DFT results

monoclinic C4H3N3 in No. 7 | HSE06+D3(BJ) | calculated Eg^dir 5.643 eV
Ni3Si in Fm-3m | AM05+SOC | DOS near EF (about ±0.2 eV) 0.662 states/eV per atom
cubic YbPt in No. 221 | r²SCAN (remark: doubtful) | V/N 20.3 Å³ per atom; vs measured: YbPt (Pnma): volume 20.63 Å³/atom (diffraction)
Sn2TeSe6 in P-31m | rev-vdW-DF2 | elastic stiffness constant C44 10.05 GPa | isotropic Poisson ratio (VRH) 0.280